Calculated properties

According to PET-OMat-S (machine-learned potential), InGaN<sub>2</sub> in R3m, No. 160 (uniaxial strain ε = +1.2% along [0001]) has a mean κ<sub>lat</sub> (T = 300 K) of 63.44 W/m·K, a phonon thermal conductivity perpendicular to the c-axis at 300 K of 64.94 W/m·K, a c-axis κ<sub>lat</sub> at 300 K of 60.44 W/m·K and an orientation-averaged phonon thermal conductivity at 300 K for isotopically pure material of 66.61 W/m·K.

At the PBE level, α-molybdenum diboride in P6/mmm, No. 191 (at 20 GPa) shows a mean atomic volume of 8 Å³ per atom. In the lab, MoB2 (P6/mmm) at ambient pressure shows a volume of 8.36 Å³/atom (diffraction).

According to HSE06@PBE, Be2C in Fm-3m (+1.6% biaxial strain in the (001) plane) has a theoretical electronic band gap of 1.6 eV.

According to r²SCAN, α-titanium in P6<sub>3</sub>/mmc, No. 194 has a mean atomic volume of 17 Å³ per atom. As measured, it has a volume of 17.66 Å³/atom (diffraction).